Simulation summary

HfSi<sub>4</sub>C<sub>5</sub> (R3m) by PET-MAD-S 1.6 (machine-learned potential) -> elastic constant C11 409.5 GPa, elastic constant C12 109.5 GPa, elastic constant C13 82.74 GPa, elastic constant C33 471.0 GPa, elastic constant C44 -15.05 GPa
CdZn3SeTe3 (P3m1) by DFT-PBEsol (remark: doubtful: the gap is so narrow that the bands may be inverted) -> hole mass (harmonic mean over directions) 0.177 m_e
K<sub>2</sub>Au<sub>4</sub>CdS<sub>4</sub> (Ibam), (010) in-plane biaxial strain of +0.5% by DFT-PBE (remark: doubtful) -> hole mass (harmonic mean over directions) 1.605 m_e
Pb<sub>4</sub>Sn<sub>3</sub>Se<sub>7</sub> (R-3m) by DFT (LDA) -> lattice constant a 4.228 Å, lattice constant c 72.55 Å, density 7.706 g/cm³, mean distance to the nearest neighbour 2.976 Å, shortest distance from Se to its first shell of neighbours 2.952 Å, longest distance from Se to its first shell of neighbours 3.020 Å
SnO2, sheet by HSE06@PBE -> computed smallest direct gap 4.635 eV
Y<sub>2</sub>RuFeSi<sub>2</sub> (P-4m2) by DFT-PBEsol -> computed band gap 0.00 eV
ordered GaP<sub>0.25</sub>As<sub>0.75</sub> (Amm2), uniaxial strain ∥ [100]: +1.2% by HSE06@PBE -> computed band gap 1.10 eV [expt.: GaP0.25As0.75 (alloy, F-43m): band gap = 1.72 eV (film, photoluminescence)]
wurtzite GaN (P6<sub>3</sub>mc), (11-20) in-plane biaxial strain of +2.4% by HSE06@PBE -> computed band gap 2.73 eV [expt.: unstrained GaN (wurtzite, P63mc): band gap = 3.4 eV (optical)]
CoCuSn<sub>8</sub> (C222) by DFT-PBEsol -> density 7.930 g/cm³, mean distance to the nearest neighbour 2.675 Å, lattice constant a 6.287 Å, lattice constant b 11.40 Å, lattice constant c 6.267 Å, mean distance from the Cu site to its 8 nearest neighbours 2.767 Å
Sc<sub>3</sub>InGa<sub>2</sub>N<sub>6</sub> (P3m1) by DFT-PBEsol -> computed band gap 1.03 eV
InGa5S6 (Cm) by PET-MAD-S 1.6+D3(BJ) (machine-learned potential) (remark: without LO-TO splitting) -> highest zone-center phonon frequency 374 cm⁻¹
ordered Cd<sub>0.5</sub>Zn<sub>0.5</sub>Se (P3m1), at p = 6 GPa by DFT-PBE -> hole mass (harmonic mean over directions) 0.241 m_e
Si5GeN8 (Pm), +3% biaxial strain in the (001) plane by PBE+D3 -> computed smallest direct gap 3.692 eV
ordered Ga<sub>0.5</sub>Al<sub>0.5</sub>P (P-4m2), (110) in-plane biaxial strain of -1.2% by PW91 -> volume 20.6 Å³ per atom
MoAg (Cmmm), uniaxial strain ∥ [001]: -1% by DFT (LDA) -> volume 15.4 Å³ per atom
Hf<sub>3</sub>NbO<sub>8</sub> (Pm-3m) by PBE+SOC (remark: doubtful: the average over energy may be far from the value at the Fermi level itself, and can even change the other way) -> density of states within about 0.4 eV of the Fermi level 0.329 states/eV per atom